First-principles data

GaIn₃Se₂S₂ (R3m, no. 160) by HSE06+D3(BJ) => calculated direct band gap 1.494 eV
AlBN₂ (R3m, no. 160), +3% biaxial strain in the (0001) plane, other dimensions held by DD-PBE0 => calculated direct band gap 5.642 eV
Mo₃WS₈ (P6̄m2, no. 187), +2.25% shear strain between [1-100] and [0001] by DFT (r2SCAN) => calculated direct band gap 1.619 eV
aluminum arsenate (AlAsO₄) (I4₁/amd, no. 141) by hybrid DFT (HSE06) => calculated direct band gap 4.953 eV
Ag₂GeS₃ (Cmc2₁, no. 36) by DD-RSH-CAM => calculated direct band gap 2.177 eV [experiment: smallest direct gap = 2.13 eV (powder, UV-vis diffuse reflectance)]
GaAuScLi (F4̄3m, no. 216) by hybrid DFT (HSE06) => calculated direct band gap 1.478 eV
In4GaNAs4 (I-4) by MVS => calculated direct band gap 0.938 eV
Bi2OSe2 (Cmc21), on the lattice of Bi2OS2 by DFT (r2SCAN) => calculated direct band gap 1.310 eV
Al₃PAsSb (Imm2, no. 44) by hybrid DFT (HSE06) => calculated direct band gap 1.854 eV
t-zirconia, +3% shear strain between [100] and [001] by WC => calculated direct band gap 4.110 eV [experiment: ZrO2 (tetragonal, P42/nmc): smallest direct gap = 5.87 eV (film, nanostructure, 5 nm layers in Al2O3 nanolaminate, Al2O3 absorption subtracted, optical transmission and reflection)]
SnLi₂N₂ (P3̄m1, no. 164) by QSGW => calculated direct band gap 4.030 eV
BClBrI (P2₁/m, no. 11) by HSE06+D3 => calculated direct band gap 4.698 eV
CsTiO6I (P312), -3% biaxial strain in the (0001) plane by hybrid DFT (HSE06) => calculated direct band gap 4.109 eV
Sc2CuAgSn2S6 (Cm) by GW (G₀W₀@r²SCAN) => calculated direct band gap 2.292 eV
CdNaKSe₂ (I4̄m2, no. 119), on the lattice of KNaCdTe2 by SCAN+rVV10 => calculated direct band gap 1.393 eV
magnesium metavanadate (MgV₂O₆) (C2/m, no. 12), +0.8% biaxial strain in the (001) plane by LAK (remark: doubtful: this method may have relaxed the cell to another structure than the given one) => calculated direct band gap 3.170 eV
ZnCdSi₂SbP₃ (P1, no. 1), at 2 GPa by TASK => calculated direct band gap 1.671 eV
B₃NP₂ (Imm2, no. 44), +2.4% uniaxial strain along [001] by mBJ => calculated direct band gap 2.001 eV
BaSrScNbO6 (Cm), +0.5% biaxial strain in the (001) plane by RS-DDH => calculated direct band gap 4.838 eV
Mo₂WS₂Se₄ (Cm, no. 8) by TASK => calculated direct band gap 1.597 eV
AlScBa₂O₅ (Imma, no. 74) by SCAN0 => calculated direct band gap 5.699 eV
wurtzite InAs (P63mc), +1.6% uniaxial strain along [0001], other dimensions held by hybrid DFT (HSE06) => calculated direct band gap 0.302 eV [experiment: InAs (wurtzite, P63mc): band gap = 0.48 eV (nanostructure, 10 K, polarized photocurrent spectroscopy)]
MgZn5Te6 (P3m1) by GLLB-SC => calculated direct band gap 2.048 eV
NaLuTe2 (P-3m1) by PBE0 => calculated direct band gap 3.572 eV